Calculated properties

formula, space group, system, theory, remark, highest phonon wavenumber at q = 0 (without LO–TO splitting) [1/cm], expt.
Al2BN3, -, "2D sheet, isotropic in-plane strain of -2%", PET-MAD-S 1.6 (machine-learned potential), without LO-TO splitting, 1280, -
Zn6SnGe, Pmm2, -, PET-OMAD-S (machine-learned potential), without LO-TO splitting, 203, -
WTiCAl, R3m, -, PBE, without LO-TO splitting, 694, -
Rh3Si2, P-3m1, "(0001)-plane biaxial strain: +2%, cell clamped out of plane", PBEsol, without LO-TO splitting, 334, -
ordered Mg0.75Zn0.25Se, Cmmm, -, PBEsol, without LO-TO splitting, 318, -
SiC, P3m1, +3.38% shear strain between [0001] and [1-100], PBEsol, without LO-TO splitting, 919, "unstrained SiC (3C (zinc blende), F-43m): highest zone-centre phonon = 797.5 cm⁻¹ (292 K, FTIR reflectance)"
NaH, Fm-3m, +2.4% uniaxial strain along [001], PBEsol, without LO-TO splitting, 547, "unstrained NaH (Fm-3m): highest zone-centre phonon = 500.3 cm⁻¹ (powder, zone-centre TO phonon)"
RbCs5Br6, P-3m1, -, SevenNet-0 (machine-learned potential), without LO-TO splitting, 93, -
In2Ca3, P4/mbm, -, AM05, without LO-TO splitting, 190, -
InNa3S2, Pmmm, -, LDA, without LO-TO splitting, 362, -
Ba2LaNbO6, Fm-3m, -, PET-OMat-S (machine-learned potential), without LO-TO splitting, 768, -
InPt2YSb, P4/nmm, -, PBEsol, without LO-TO splitting, 210, -
Cd2HgS3, I-4m2, "+2% biaxial strain in the (001) plane, other dimensions held", PBEsol, without LO-TO splitting, 264, -
diruthenium phosphide (Ru2P), Fm-3m, -, PBE, without LO-TO splitting, 352, -
SnHfMn2O6, R3, -, MACE-MPA-0 (machine-learned potential), without LO-TO splitting, 682, -
TiF2Br2, Cmmm, -0.8% biaxial strain parallel to (010), PBE+D3(BJ), without LO-TO splitting, 459, -
TaGe, F-43m, -, PBEsol, without LO-TO splitting, 244, -
wurtzite indium antimonide, -, -, MACE-MPA-0 (machine-learned potential), without LO-TO splitting, 173, "InSb (zinc blende, F-43m): highest zone-centre phonon = 180 cm⁻¹ (Raman spectroscopy)"
In2GaAlO6, R3, -, PBEsol, without LO-TO splitting, 652, -
magnesium oxide (MgO), P4_2/mnm, -, PET-MAD-S 1.6 (machine-learned potential), without LO-TO splitting, 616, "MgO (rocksalt, Fm-3m): highest zone-centre phonon = 396.5 cm⁻¹ (single crystal, 295 K, infrared reflectance)"
TaSiAs, P4/nmm, -, r²SCAN, without LO-TO splitting, 418, "TaSiAs (P4/nmm): highest zone-centre phonon = 420 cm⁻¹ (nanostructure, Raman)"
PbGe9, Cm, -, PET-OMAD-S (machine-learned potential), without LO-TO splitting, 272, -
TiSnPb2O6, Pmm2, -, PBEsol, without LO-TO splitting, 719, -
NiAs-type SnAu, -, "uniaxial ε_[11-20] = +2%, ε_⊥ = 0", PET-MAD-S 1.6 (machine-learned potential), without LO-TO splitting, 156, -